Relaxed structures from a DFT study of Mg on Sb's site in Sb2S3 (Pnma)

They can include metastable forms and reference structures, such as a clean host or a free molecule. Learned potentials proposed many of the starting structures, and made any amorphous part.

A periodic cell (1 Mg, 36 S and 23 Sb atoms, charge -1), relaxed in r2SCAN+rVV10:
60
Lattice="0 0 -11.2231 0 -11.4668 0 -11.522 0 0" pbc="T T T"
Sb -3.8 -10.247 -11.216
Sb -5.803 -6.926 -10.487
Sb -1.904 -6.866 -10.385
Sb -9.72 -6.905 -10.293
S -9.624 -1.472 -10.201
S -1.95 -1.453 -10.198
S -5.795 -1.444 -10.187
S -5.754 -9.212 -9.56
S -1.936 -9.173 -9.476
S -9.767 -9.113 -9.219
Sb -7.702 -2.568 -8.938
Sb -3.868 -2.554 -8.935
Sb -0.023 -2.576 -8.95
S -3.875 -6.251 -8.694
S -7.637 -6.24 -8.671
S -0.097 -6.201 -8.675
S -0.01 -0.552 -7.422
S -7.7 -0.547 -7.413
S -3.847 -0.538 -7.412
Sb -7.657 -8.244 -7.118
Sb -3.837 -8.239 -7.114
Mg -11.421 -8.149 -7.083
S -5.765 -3.449 -6.652
S -9.611 -3.458 -6.636
S -1.922 -3.456 -6.639
S -9.464 -7.191 -5.852
S -1.973 -7.249 -5.87
S -5.722 -7.151 -5.839
Sb -9.607 -1.176 -5.664
Sb -5.781 -1.195 -5.654
Sb -1.936 -1.18 -5.669
Sb -7.708 -4.591 -4.889
Sb -3.849 -4.597 -4.877
Sb -0.014 -4.573 -4.886
S -11.511 -9.902 -4.807
S -7.691 -10.061 -4.567
S -3.882 -10.07 -4.503
S -7.684 -2.297 -3.914
S -3.852 -2.302 -3.91
S -0.01 -2.304 -3.901
Sb -9.601 -8.908 -3.413
Sb -1.932 -8.896 -3.407
Sb -5.788 -8.933 -3.231
S -9.603 -5.196 -3.127
S -5.759 -5.213 -3.11
S -1.923 -5.197 -3.126
S -9.642 -10.925 -1.828
S -1.853 -10.919 -1.807
S -5.826 -10.981 -1.747
Sb -9.577 -3.171 -1.608
Sb -5.745 -3.197 -1.604
Sb -1.912 -3.162 -1.615
S -3.853 -8.04 -1.08
S -11.507 -7.968 -0.954
S -7.738 -8.025 -0.994
S -11.505 -4.26 -0.37
S -7.658 -4.292 -0.341
S -3.816 -4.276 -0.336
Sb -7.686 -10.303 -0.073
Sb -0.011 -10.26 -0.057

A periodic cell (1 Mg, 72 S and 47 Sb atoms, charge -1), relaxed in r2SCAN+rVV10:
120
Lattice="0 11.4668 -11.2231 0 -11.4668 -11.2231 -11.522 0 -11.2231" pbc="T T T"
Mg -11.487 3.288 -29.532
Sb -9.595 -1.143 -28.085
S -11.519 1.614 -27.302
S -7.594 1.436 -26.992
S -7.675 -2.268 -26.322
Sb -9.567 2.63 -25.944
S -9.594 6.261 -25.551
S -9.605 -5.187 -25.541
S -9.621 0.544 -24.358
S -5.718 0.508 -24.179
Sb -9.602 -3.159 -24.02
Sb -5.769 -3.184 -24.024
S -11.516 3.489 -23.512
S -7.686 3.452 -23.515
S -11.515 -7.992 -23.288
S -7.688 -4.276 -22.756
S -7.68 7.187 -22.767
Sb -11.512 1.159 -22.682
Sb -7.723 1.195 -22.509
Sb -3.862 1.181 -22.388
Sb -9.616 4.545 -21.751
Sb -5.757 4.553 -21.705
Sb -9.697 -6.856 -21.438
S -1.917 -1.464 -21.383
S -9.596 -1.42 -21.407
S -5.761 -1.434 -21.385
S -9.602 10.004 -21.378
S -9.609 2.3 -20.755
S -5.831 2.276 -20.751
S -1.876 2.342 -20.503
S -9.736 -9.096 -20.388
Sb -11.518 -2.525 -20.162
Sb -7.679 -2.53 -20.143
Sb -3.838 -2.541 -20.106
Sb -11.518 8.907 -20.117
Sb -7.676 8.924 -20.11
S -3.813 -6.239 -19.954
S -7.696 5.221 -19.959
S -7.615 -6.249 -19.86
S -3.917 5.214 -19.874
S -7.7 -0.515 -18.604
S -3.848 -0.507 -18.608
S 0.001 -0.519 -18.619
S -7.672 10.959 -18.605
Sb -11.52 3.227 -18.428
Sb -7.739 3.235 -18.418
Sb -7.605 -8.278 -18.32
Sb -3.92 3.193 -18.328
S -9.606 -3.456 -17.835
S -5.761 -3.425 -17.85
S -1.922 -3.411 -17.838
S -5.761 8.04 -17.843
S -9.602 8.058 -17.841
S -9.646 4.329 -17.156
S -9.454 -7.223 -17.089
S -5.644 -7.157 -17.087
S -1.874 -7.142 -17.13
S -2.05 4.211 -17.11
S -5.869 4.309 -17.088
Sb -9.605 -1.178 -16.855
Sb -5.771 -1.17 -16.853
Sb -1.92 -1.147 -16.86
Sb -5.752 10.297 -16.85
Sb -7.703 -4.574 -16.085
Sb -3.852 -4.547 -16.067
Sb -0.005 -4.537 -16.055
Sb -7.676 6.923 -16.072
Sb -3.829 6.894 -16.087
S -3.767 -10.042 -15.714
S -11.517 1.409 -15.729
S -7.757 1.443 -15.74
S -3.942 1.433 -15.742
S -7.681 -2.295 -15.097
S -3.846 -2.269 -15.095
S -0.002 -2.259 -15.087
S -3.84 9.169 -15.094
Sb -1.959 2.634 -14.715
Sb -5.679 -8.923 -14.452
Sb -5.856 2.56 -14.468
Sb -1.884 -8.97 -14.42
Sb -9.64 2.5 -14.424
S -5.745 -5.205 -14.314
S -1.919 -5.186 -14.315
S -5.777 6.263 -14.318
S -1.927 6.26 -14.33
S -1.884 0.552 -13.125
S -5.837 0.519 -12.958
S -1.863 -10.933 -12.864
S -9.628 0.534 -12.878
Sb -9.602 -3.179 -12.804
Sb -5.764 -3.183 -12.804
Sb -1.93 -3.154 -12.8
Sb -1.93 8.289 -12.811
S -3.849 3.461 -12.298
S -3.821 -8.044 -12.175
S -7.73 3.442 -12.131
S -0.003 7.182 -11.558
S -3.837 -4.267 -11.531
S -0.002 -4.245 -11.548
S -3.845 7.189 -11.546
Sb -3.767 1.229 -11.252
Sb -7.628 1.166 -11.214
Sb -0.004 -10.219 -11.026
Sb -5.798 4.559 -10.468
Sb -1.925 4.563 -10.53
Sb -1.866 -6.845 -10.256
S -5.761 -1.431 -10.16
S -1.923 -1.412 -10.182
S -1.919 2.296 -9.563
S -5.678 2.284 -9.517
Sb -3.835 -2.525 -8.922
S -0.016 5.205 -8.768
S -0.04 -6.144 -8.584
S -3.823 -0.513 -7.379
S 0 -0.518 -7.38
Sb -3.78 3.246 -7.186
S -1.915 -3.453 -6.613
Sb -1.916 -1.177 -5.636
Sb -0.003 -4.578 -4.875
S 0 -2.322 -3.876

A periodic cell (72 S and 48 Sb atoms), relaxed in r2SCAN+rVV10:
120
Lattice="0 11.4668 -11.2231 0 -11.4668 -11.2231 -11.522 0 -11.2231" pbc="T T T"
Sb -11.518 3.186 -29.648
Sb -9.6 -1.162 -28.082
S -7.66 1.445 -27.014
S -7.681 -2.29 -26.321
Sb -9.597 2.543 -25.767
S -9.604 -5.21 -25.553
S -9.596 6.25 -25.552
S -9.598 0.513 -24.257
S -5.744 0.514 -24.213
Sb -9.604 -3.193 -24.027
Sb -5.762 -3.194 -24.03
S -11.518 3.431 -23.488
S -7.684 3.43 -23.473
S -11.517 -8.025 -23.41
S -7.683 -4.29 -22.761
S -7.678 7.175 -22.764
Sb -11.516 1.147 -22.539
Sb -7.69 1.173 -22.464
Sb -11.517 -10.301 -22.442
Sb -3.852 1.171 -22.442
Sb -9.599 -6.909 -21.666
Sb -9.609 4.548 -21.719
Sb -5.768 4.564 -21.694
S -1.92 -1.456 -21.392
S -9.602 -1.439 -21.402
S -5.764 -1.443 -21.393
S -9.6 10.01 -21.393
S -9.598 -9.158 -20.653
S -9.602 2.287 -20.732
S -5.778 2.286 -20.724
S -1.929 2.303 -20.672
Sb -11.519 -2.538 -20.147
Sb -7.679 -2.538 -20.135
Sb -3.839 -2.539 -20.12
Sb -11.519 8.921 -20.12
Sb -7.678 8.927 -20.121
S -3.824 -6.252 -19.952
S -7.692 5.212 -19.955
S -7.648 -6.25 -19.93
S -3.872 5.216 -19.931
S -7.69 -0.522 -18.607
S -3.846 -0.514 -18.609
S -0.001 -0.515 -18.611
S -7.678 10.951 -18.607
Sb -7.654 -8.274 -18.409
Sb -11.519 3.2 -18.417
Sb -7.696 3.203 -18.421
Sb -3.859 3.199 -18.402
S -9.602 -3.45 -17.836
S -5.762 -3.436 -17.844
S -1.921 -3.425 -17.846
S -9.601 8.041 -17.845
S -5.76 8.031 -17.842
S -9.578 -7.184 -17.16
S -9.616 4.301 -17.162
S -5.726 -7.165 -17.147
S -1.9 -7.164 -17.148
S -5.792 4.298 -17.147
S -1.945 4.285 -17.15
Sb -9.602 -1.18 -16.859
Sb -5.764 -1.173 -16.852
Sb -1.921 -1.162 -16.859
Sb -5.761 10.294 -16.85
Sb -7.692 -4.564 -16.082
Sb -3.852 -4.557 -16.079
Sb -0.003 -4.551 -16.074
Sb -7.674 6.909 -16.081
Sb -3.836 6.903 -16.082
S -3.818 -10.033 -15.771
S -7.707 1.436 -15.784
S -3.867 1.44 -15.783
S -0.003 1.457 -15.809
S -7.679 -2.298 -15.096
S -3.842 -2.288 -15.097
S -0.001 -2.283 -15.095
S -3.844 9.169 -15.093
Sb -5.748 -8.934 -14.507
Sb -1.913 -8.946 -14.5
Sb -9.616 2.523 -14.513
Sb -5.783 2.53 -14.513
Sb -1.934 2.545 -14.538
S -5.753 -5.211 -14.327
S -1.919 -5.209 -14.329
S -5.768 6.253 -14.328
S -1.925 6.25 -14.329
S -1.895 -10.949 -12.965
S -9.612 0.522 -12.972
S -5.792 0.515 -12.989
S -1.915 0.517 -13.028
Sb -9.605 -3.195 -12.803
Sb -5.766 -3.191 -12.807
Sb -1.924 -3.19 -12.807
Sb -1.924 8.272 -12.806
S -3.84 3.434 -12.254
S -3.832 -8.037 -12.218
S -7.693 3.436 -12.202
S -3.841 -4.284 -11.537
S -0.002 -4.285 -11.538
S -3.845 7.174 -11.542
S -0.001 7.172 -11.546
Sb -7.656 1.161 -11.234
Sb -3.817 1.188 -11.225
Sb -5.764 4.565 -10.47
Sb -1.923 4.559 -10.493
Sb -1.922 -6.902 -10.44
S -5.759 -1.441 -10.169
S -1.918 -1.435 -10.179
S -5.734 2.289 -9.498
S -1.924 2.285 -9.524
Sb -3.837 -2.535 -8.915
S -0.009 -6.238 -8.694
S -0.007 5.202 -8.739
S -3.834 -0.521 -7.383
S -0.001 -0.528 -7.384
Sb -3.816 3.21 -7.185
S -1.921 -3.45 -6.613
Sb -1.921 -1.179 -5.637
Sb -0.003 -4.568 -4.859
S 0 1.427 -4.559
S -0.001 -2.309 -3.869

A periodic cell (1 Mg, 36 S and 23 Sb atoms, charge +1), relaxed in r2SCAN+rVV10:
60
Lattice="0 0 -11.2231 0 -11.4668 0 -11.522 0 0" pbc="T T T"
Sb -3.829 -10.291 -11.156
Sb -1.748 -7.062 -10.655
Sb -9.15 -6.608 -10.642
Sb -5.494 -6.879 -10.44
S -5.851 -1.439 -10.158
S -1.975 -1.426 -10.186
S -9.674 -1.415 -10.131
S -1.925 -9.317 -9.633
S -5.689 -9.196 -9.584
S -10.132 -8.578 -9.139
Sb -7.74 -2.545 -8.861
Sb -3.918 -2.535 -8.922
Sb -0.06 -2.534 -8.938
S -11.322 -6.908 -8.737
S -3.702 -6.282 -8.728
S -7.514 -6.217 -8.741
S -3.867 -0.538 -7.375
S -0.063 -0.539 -7.359
S -7.734 -0.534 -7.343
Sb -7.698 -8.278 -7.156
Sb -3.805 -8.271 -7.172
S -9.642 -3.463 -6.581
S -5.786 -3.451 -6.632
S -1.983 -3.477 -6.554
Mg -11.51 -8.09 -6.516
S -5.736 -7.202 -5.946
S -9.371 -7.109 -5.807
S -2.11 -7.149 -5.786
Sb -1.952 -1.186 -5.671
Sb -9.62 -1.204 -5.588
Sb -5.81 -1.213 -5.614
Sb -7.732 -4.557 -4.866
S -11.506 -9.883 -4.755
Sb -3.848 -4.589 -4.824
Sb -0.032 -4.556 -4.819
S -7.674 -10.022 -4.677
S -3.88 -10.115 -4.487
S -7.708 -2.281 -3.859
S -3.939 -2.336 -3.758
S -0.036 -2.303 -3.826
Sb -9.556 -8.86 -3.426
Sb -5.769 -8.9 -3.424
Sb -1.948 -8.893 -3.326
S -5.812 -5.289 -3.08
S -9.625 -5.189 -3.084
S -1.938 -5.211 -3.074
S -9.576 -10.955 -1.947
S -1.832 -11 -1.855
S -5.915 -10.93 -1.806
Sb -5.722 -3.258 -1.671
Sb -1.929 -3.17 -1.574
Sb -9.634 -3.187 -1.548
S -3.783 -8.06 -1.074
S -11.475 -8.035 -1.101
S -7.67 -7.928 -1.047
S -7.757 -4.331 -0.254
S -3.835 -4.286 -0.31
S -0.025 -4.286 -0.291
Sb -7.704 -10.279 -0.229
Sb -0.038 -10.339 -0.198

A periodic cell (1 Mg, 36 S and 23 Sb atoms, charge +1), relaxed in HSE06:
60
Lattice="0 0 -11.2231 0 -11.4668 0 -11.522 0 0" pbc="T T T"
Sb -3.878 -10.238 -11.166
Sb -1.962 -6.858 -10.512
Sb -5.896 -6.866 -10.42
Sb -9.643 -7.078 -10.229
S -9.607 -1.453 -10.166
S -5.79 -1.428 -10.169
S -1.944 -1.397 -10.175
S -2.018 -9.151 -9.591
S -5.637 -9.152 -9.494
S -9.834 -9.212 -9.124
Sb -7.695 -2.517 -8.899
Sb -3.852 -2.455 -8.895
Sb -0.03 -2.444 -8.886
S -3.908 -6.215 -8.799
S -7.608 -6.316 -8.649
S -0.537 -6.163 -8.454
Sb -3.778 -8.28 -7.507
S -7.681 -0.559 -7.351
S -3.86 -0.492 -7.346
S -0.004 -0.465 -7.328
Sb -7.523 -8.353 -7.059
Mg -11.085 -8.881 -6.936
S -1.343 -7.17 -6.824
S -9.607 -3.424 -6.621
S -5.747 -3.425 -6.604
S -1.911 -3.358 -6.616
S -9.402 -7.311 -5.916
S -5.608 -7.231 -5.937
Sb -9.598 -1.208 -5.584
Sb -5.79 -1.187 -5.633
Sb -1.941 -1.16 -5.587
Sb -7.691 -4.553 -4.882
Sb -11.518 -4.531 -4.878
Sb -3.863 -4.517 -4.878
S -11.46 -9.952 -4.669
S -7.664 -10.077 -4.607
S -3.863 -9.932 -4.424
S -7.695 -2.313 -3.889
S -3.829 -2.299 -3.872
S -0.006 -2.3 -3.885
Sb -9.58 -8.831 -3.552
Sb -5.812 -8.858 -3.372
S -9.606 -5.202 -3.152
S -5.744 -5.171 -3.154
S -1.904 -5.226 -3.151
Sb -2.023 -8.878 -3.036
S -1.832 -10.951 -1.775
S -9.623 -10.892 -1.808
S -5.942 -10.824 -1.734
Sb -9.594 -3.263 -1.565
Sb -1.897 -3.273 -1.585
Sb -5.753 -3.212 -1.584
S -3.834 -8.098 -1.174
S -11.497 -8.024 -0.918
S -7.927 -7.962 -0.705
S -11.51 -4.326 -0.285
S -7.65 -4.323 -0.326
S -3.835 -4.286 -0.331
Sb -7.803 -10.379 -0.132
Sb -0.006 -10.316 -0.069

A periodic cell (1 Mg, 36 S and 23 Sb atoms, charge -1), relaxed in HSE06 with forces of up to 0.10 eV/Å left:
60
Lattice="0 0 -11.2231 0 -11.4668 0 -11.522 0 0" pbc="T T T"
Sb -5.772 -6.96 -10.497
Sb -9.698 -6.939 -10.353
Sb -1.86 -6.922 -10.385
S -9.62 -1.474 -10.16
S -1.943 -1.465 -10.164
S -5.781 -1.464 -10.145
S -5.753 -9.224 -9.584
S -1.922 -9.194 -9.483
S -9.656 -9.17 -9.386
Sb -7.696 -2.548 -8.905
Sb -3.856 -2.541 -8.905
Sb -0.02 -2.546 -8.925
S -7.636 -6.292 -8.73
S -3.868 -6.298 -8.743
S -0.043 -6.313 -8.707
S -7.699 -0.573 -7.37
S -3.84 -0.567 -7.371
S -0.007 -0.573 -7.381
Sb -7.641 -8.228 -7.131
Sb -3.855 -8.226 -7.126
Mg -11.483 -8.074 -6.916
S -9.607 -3.443 -6.607
S -5.761 -3.434 -6.629
S -1.914 -3.445 -6.606
S -9.43 -7.188 -5.865
S -2.048 -7.211 -5.862
S -5.734 -7.148 -5.877
Sb -9.604 -1.191 -5.643
Sb -5.777 -1.213 -5.624
Sb -1.94 -1.195 -5.648
Sb -11.506 -4.557 -4.873
Sb -7.678 -4.562 -4.869
Sb -3.819 -4.563 -4.86
S -0.004 -9.885 -4.798
S -7.689 -10.055 -4.549
S -3.867 -10.06 -4.521
S -7.674 -2.3 -3.903
S -3.846 -2.302 -3.898
S -0.001 -2.319 -3.889
Sb -9.594 -8.938 -3.383
Sb -1.947 -8.927 -3.394
Sb -5.783 -8.982 -3.216
S -9.584 -5.164 -3.132
S -5.752 -5.183 -3.12
S -1.915 -5.168 -3.131
S -9.652 -10.92 -1.819
S -1.85 -10.912 -1.809
S -5.795 -10.978 -1.74
Sb -9.573 -3.19 -1.589
Sb -5.742 -3.215 -1.591
Sb -1.912 -3.187 -1.6
S -3.841 -8.076 -1.072
S -7.706 -8.07 -1.038
S -11.511 -8.012 -0.974
S -11.503 -4.257 -0.366
S -7.658 -4.283 -0.341
S -3.818 -4.273 -0.339
Sb -11.518 -10.27 -0.056
Sb -7.688 -10.286 -0.042
Sb -3.788 -10.263 -0.006

A periodic cell (1 Mg, 36 S and 23 Sb atoms, charge +1), relaxed in DD-RSH-CAM:
60
Lattice="0 0 -11.2231 0 -11.4668 0 -11.522 0 0" pbc="T T T"
Sb -3.884 -10.249 -11.175
Sb -1.97 -6.858 -10.528
Sb -5.897 -6.867 -10.427
Sb -9.66 -7.065 -10.21
S -9.608 -1.454 -10.174
S -5.793 -1.427 -10.176
S -1.947 -1.399 -10.18
S -2.018 -9.15 -9.59
S -5.643 -9.154 -9.488
S -9.831 -9.228 -9.133
Sb -7.697 -2.518 -8.9
Sb -3.856 -2.46 -8.898
Sb -0.031 -2.447 -8.892
S -3.904 -6.203 -8.803
S -7.615 -6.323 -8.648
S -0.526 -6.148 -8.474
Sb -3.777 -8.272 -7.508
S -7.685 -0.555 -7.354
S -11.52 -0.461 -7.332
S -3.859 -0.496 -7.346
Sb -7.529 -8.351 -7.053
Mg -11.08 -8.875 -6.938
S -1.324 -7.158 -6.85
S -9.61 -3.421 -6.625
S -5.749 -3.428 -6.604
S -1.912 -3.364 -6.621
S -9.406 -7.317 -5.905
S -5.613 -7.228 -5.93
Sb -9.596 -1.202 -5.585
Sb -5.795 -1.184 -5.63
Sb -1.937 -1.157 -5.59
Sb -7.693 -4.559 -4.881
Sb -11.516 -4.533 -4.878
Sb -3.865 -4.522 -4.876
S -11.467 -9.952 -4.67
S -7.662 -10.079 -4.606
S -3.86 -9.933 -4.43
S -7.694 -2.314 -3.885
S -3.831 -2.296 -3.873
S -0.005 -2.296 -3.883
Sb -9.577 -8.84 -3.531
Sb -5.81 -8.847 -3.377
S -5.747 -5.174 -3.153
S -9.608 -5.207 -3.148
S -1.906 -5.227 -3.148
Sb -2.01 -8.891 -3.035
S -1.843 -10.966 -1.766
S -9.617 -10.885 -1.801
S -5.932 -10.821 -1.738
Sb -9.593 -3.264 -1.567
Sb -1.896 -3.269 -1.583
Sb -5.75 -3.215 -1.584
S -3.835 -8.092 -1.162
S -11.497 -8.025 -0.92
S -7.931 -7.959 -0.698
S -11.51 -4.324 -0.282
S -7.649 -4.321 -0.322
S -3.83 -4.289 -0.328
Sb -7.787 -10.379 -0.121
Sb -0.013 -10.319 -0.055

A periodic cell (1 Mg, 36 S and 23 Sb atoms, charge -1), relaxed in DD-RSH-CAM:
60
Lattice="0 0 -11.2231 0 -11.4668 0 -11.522 0 0" pbc="T T T"
Sb -5.772 -6.959 -10.499
Sb -9.696 -6.939 -10.354
Sb -1.861 -6.922 -10.387
S -9.62 -1.472 -10.163
S -1.944 -1.462 -10.168
S -5.782 -1.462 -10.149
S -5.753 -9.226 -9.582
S -1.922 -9.197 -9.482
S -9.656 -9.172 -9.385
Sb -7.696 -2.552 -8.906
Sb -3.858 -2.544 -8.906
Sb -0.021 -2.549 -8.926
S -7.636 -6.289 -8.727
S -3.868 -6.294 -8.741
S -0.043 -6.314 -8.704
S -7.699 -0.571 -7.371
S -3.84 -0.566 -7.373
S -0.008 -0.571 -7.383
Sb -7.643 -8.231 -7.131
Sb -3.853 -8.229 -7.126
Mg -11.483 -8.075 -6.915
S -9.607 -3.446 -6.608
S -5.761 -3.436 -6.63
S -1.913 -3.448 -6.607
S -9.434 -7.186 -5.863
S -2.044 -7.209 -5.86
S -5.733 -7.148 -5.874
Sb -9.605 -1.19 -5.642
Sb -5.777 -1.212 -5.624
Sb -1.94 -1.194 -5.647
Sb -11.506 -4.557 -4.873
Sb -7.678 -4.562 -4.87
Sb -3.819 -4.563 -4.861
S -0.004 -9.885 -4.807
S -7.689 -10.057 -4.552
S -3.868 -10.062 -4.525
S -7.674 -2.297 -3.901
S -3.846 -2.298 -3.897
S -0.001 -2.315 -3.887
Sb -9.595 -8.935 -3.384
Sb -1.946 -8.925 -3.396
Sb -5.783 -8.98 -3.215
S -9.585 -5.166 -3.131
S -5.751 -5.185 -3.118
S -1.915 -5.169 -3.129
S -9.651 -10.922 -1.82
S -1.851 -10.915 -1.809
S -5.795 -10.981 -1.741
Sb -9.572 -3.187 -1.587
Sb -5.741 -3.212 -1.589
Sb -1.911 -3.183 -1.599
S -3.841 -8.074 -1.072
S -7.707 -8.067 -1.038
S -11.511 -8.009 -0.974
S -11.502 -4.261 -0.363
S -7.657 -4.286 -0.337
S -3.816 -4.276 -0.335
Sb -11.518 -10.27 -0.055
Sb -7.689 -10.288 -0.04
Sb -3.79 -10.265 -0.006
